Computed values

- CoO (R3m): rigid-ion Morse (force field) V/N 12 Å³/atom [experimental value: CoO (Fm-3m): volume = 9.71 Å³/atom (diffraction)]
- HfTi5Mo2Ga4 (C2/m, monoclinic), +1.6% biaxial strain in the (001) plane: HSE06 hybrid DFT computed energy band gap 0.0 eV
- CsK2Na2H5 (C2/m, monoclinic): DFT (PBEsol) reciprocal of the direction-averaged inverse hole effective mass 1.393 m_0, G_Hill 7.66 GPa, Young's modulus E in the Hill approximation 18.91 GPa, maximum phonon frequency at Γ (simulation cell) 777.1 cm⁻¹, energy of mixing ΔE_mix (reference states: CsK4H5 and CsNa4H5, both in space group C2/m) 22.64 meV atom⁻¹, Poisson's ratio (Voigt–Reuss–Hill average) 0.234
- NbMnRuIr (F-43m, cubic), -0.5% biaxial strain in the (111) plane: HSE06 hybrid DFT total magnetic moment per atom 1.2 Bohr magnetons per atom
- RbNa2AgSO (Pmn21): r2SCAN meta-GGA V/N 24 Å³/atom
- TaPd2Ni (P4/mmm, tetragonal): r2SCAN meta-GGA density of states within about 0.2 eV of the Fermi energy 1.167 states/eV per atom, mean magnitude of the group velocity on the Fermi surface 2.152 10⁵ m/s, spin polarization around the Fermi energy 49.17 %, maximum local spin moment 0.349 μB
- AuPd (I41/amd, tetragonal), on the lattice of AuCu: HSE06 hybrid DFT frequency of the lowest Γ-point optical mode (negative values denote imaginary frequencies) 122.4 cm⁻¹
- LaYO3 (P-6m2, hexagonal): DFT (PBEsol) computed energy band gap 1.8 eV